Benchmark for LaCdAsO (P4/nmm)

Lattice constant c
- calculated, HSE06: 9.303 Å
- expt.: 9.23 Å